Within GFN1-xTB (tight binding), Sn₂C₁₃Si (P3m1) is found to have a density of states within about 0.4 eV of the Fermi level of 0.222 states/eV per atom.
W4IrRhAl6 (P-3m1) was studied in PBEsol, where its density of states within about 0.4 eV of the Fermi level equals 0.417 states/eV per atom.
Within PBEsol, FeCoNi₆B₄ (Amm2) (at 12 gigapascals) is found to have a density of states within about 0.4 eV of the Fermi level of 0.744 states/eV per atom, a spin polarisation near the Fermi level of -13.58 % and a largest spin moment on one atom of 1.451 μB.
Within PBEsol, Y6Ag4AlGa (C2/m) (+1.6% biaxial strain in the (010) plane) is found to have a density of states within about 0.4 eV of the Fermi level of 0.847 states/eV per atom, an energy relative to the unstrained cell of 4.207 meV/atom and a mean in-plane stress, positive in tension of 1.741 GPa.
Within PBEsol, TiMnV₄Mo₂ (Pmmn) ((001) biaxial strain, ε_∥ = -2.4%, ε_⊥ = 0) is found to have a density of states within about 0.4 eV of the Fermi level of 1.021 states/eV per atom, an energy relative to the unstrained cell of 23.81 meV/atom and a mean in-plane stress, positive in tension of -12.15 GPa.
Ag₂Cu₂O₃ (I4₁/amd) (at 9 gigapascals) was studied in WC (remark: doubtful), where its density of states within about 0.4 eV of the Fermi level equals 0.433 states/eV per atom and its largest spin moment on one atom equals 0.074 μB.
Within rev-vdW-DF2, WNb3S7Te (Pm) is found to have a density of states within about 0.4 eV of the Fermi level of 0.637 states/eV per atom.
Within r2SCAN, HfCrNi₆ (Pmm2) (in the TaCrNi₆ lattice) is found to have a density of states within about 0.4 eV of the Fermi level of 0.985 states/eV per atom and a largest spin moment on one atom of 2.562 μB.
Within PBEsol+SOC, NpSi₃ (P4/mmm) is found to have a density of states within about 0.4 eV of the Fermi level of 0.986 states/eV per atom, a largest spin moment on one atom of 1.283 μB and a largest orbital moment on one atom, in size of 1.074 μB.
Li₁₄MnCuO₉ (P3) (under biaxial strain of +3% in the (0001) plane) was studied in PBEsol, where its density of states within about 0.4 eV of the Fermi level equals 0.390 states/eV per atom, its spin polarisation near the Fermi level equals 51.79 %, its largest spin moment on one atom equals 3.243 μB, its energy relative to the unstrained cell equals 6.794 meV/atom and its mean in-plane stress, positive in tension equals 4.072 GPa.
TiFe6Ge4Si2 (P6/mmm) (-1.5% uniaxial strain along [1-100]) was studied in HSE06 (remark: doubtful: the run may have ended in a false, metastable or unconverged electronic or spin state), where its density of states within about 0.4 eV of the Fermi level equals 0.318 states/eV per atom and its largest spin moment on one atom equals 2.628 μB.
Within BEEF-vdW, MgV₂O₄ (Cmcm) (ferromagnetic (010) planes stacked antiferromagnetically) is found to have a density of states within about 0.4 eV of the Fermi level of 0.609 states/eV per atom and a largest spin moment on one atom of 1.633 μB. Measurements on MgV2O4 (tetragonally distorted spinel, I-4m2) find an ordered moment of 0.47 μB (for V, neutron diffraction).
Sr2NiO2Br2 (I4/mmm) (spins ferromagnetic) was studied in r2SCAN+D3(BJ), where its density of states within about 0.4 eV of the Fermi level equals 0.254 states/eV per atom, its spin polarisation near the Fermi level equals -62.44 % and its largest spin moment on one atom equals 1.081 μB.
Within optB88-vdW, In₈Pb₃ (C2/m) (remark: doubtful: the k-mesh, or the interpolation on it, may be too coarse) is found to have a density of states within about 0.4 eV of the Fermi level of 0.431 states/eV per atom.
Y₂Cu₄Sb₅ (I4/mmm) was studied in r2SCAN+rVV10, where its density of states within about 0.4 eV of the Fermi level equals 0.286 states/eV per atom.
VRu₂Ga (P4/mmm) was studied in MS0, where its density of states within about 0.4 eV of the Fermi level equals 0.363 states/eV per atom and its energy relative to the Fm-3m order equals 80.26 meV/atom.
Within r2SCAN, NbPtAg₃Pd (P1) is found to have a density of states within about 0.4 eV of the Fermi level of 0.582 states/eV per atom and an energy relative to the Pm order of -0.701 meV/atom.
W₂Ti₂S₅Se₃ (P3m1) was studied in rev-vdW-DF2, where its density of states within about 0.4 eV of the Fermi level equals 0.400 states/eV per atom.
Within mBEEF, PdAgB₂F₈ (P-3m1) is found to have a density of states within about 0.4 eV of the Fermi level of 0.487 states/eV per atom.
Ca₃SnNb₂O₉ (P-3m1) was studied in AM05, where its density of states within about 0.4 eV of the Fermi level equals 0.261 states/eV per atom.
Ni₅Au₃In₄ (P3m1) was studied in r2SCAN, where its density of states within about 0.4 eV of the Fermi level equals 0.581 states/eV per atom.
Within HSE06, TaTi₃Si₄C₈ (R3m) (at 4 gigapascals) is found to have a density of states within about 0.4 eV of the Fermi level of 0.125 states/eV per atom.
Within PBEsol, Hf₂ZrNbO₈ (C2/m) is found to have a density of states within about 0.4 eV of the Fermi level of 0.431 states/eV per atom.
Ta2Nb9 (C2/m) (+4.5% uniaxial strain along [001]) was studied in PBEsol, where its density of states within about 0.4 eV of the Fermi level equals 1.357 states/eV per atom, its energy relative to the unstrained cell equals 9.445 meV/atom and its uniaxial stress, positive in tension equals 3.484 GPa.
Ca₂Sc₃Se₆ (C2/m) (in the Ca₂Sc₃S₆ lattice) was studied in LDA, where its density of states within about 0.4 eV of the Fermi level equals 0.271 states/eV per atom.
Within r2SCAN, Fe₂Ru₉Pd (P4/mmm) (remark: doubtful) is found to have a density of states within about 0.4 eV of the Fermi level of 1.026 states/eV per atom, a spin polarisation near the Fermi level of 1.21 % and a largest spin moment on one atom of 2.726 μB.
Zr5Ge3 (P63/mcm) was studied in mBEEF, where its density of states within about 0.4 eV of the Fermi level equals 0.492 states/eV per atom.
Within PBEsol, Cu₄Ga₂N (I4₁/amd) is found to have a density of states within about 0.4 eV of the Fermi level of 0.373 states/eV per atom.
MgCdCu₃Sn (P6₃mc) was studied in HSE06, where its density of states within about 0.4 eV of the Fermi level equals 0.188 states/eV per atom.
V11Co (Immm) (+2.4% uniaxial strain along [001]) was studied in TM, where its density of states within about 0.4 eV of the Fermi level equals 1.307 states/eV per atom.
Au₆In₅ (C2/m) ([100] axis strained uniaxially by -4.5%) was studied in TM (remark: doubtful: it relaxed to a cell whose proportions differ from the given one's by over 8%), where its density of states within about 0.4 eV of the Fermi level equals 0.312 states/eV per atom, its energy relative to the unstrained cell equals 9.780 meV/atom and its uniaxial stress, positive in tension equals -3.358 GPa.
Within PBEsol, Cr₅NiTe₈ (P2/m) (under biaxial strain of -0.5% in the (001) plane) is found to have a density of states within about 0.4 eV of the Fermi level of 0.510 states/eV per atom, a spin polarisation near the Fermi level of 35.44 %, a largest spin moment on one atom of 2.990 μB, an energy relative to the unstrained cell of 0.379 meV/atom and a mean in-plane stress, positive in tension of -0.483 GPa.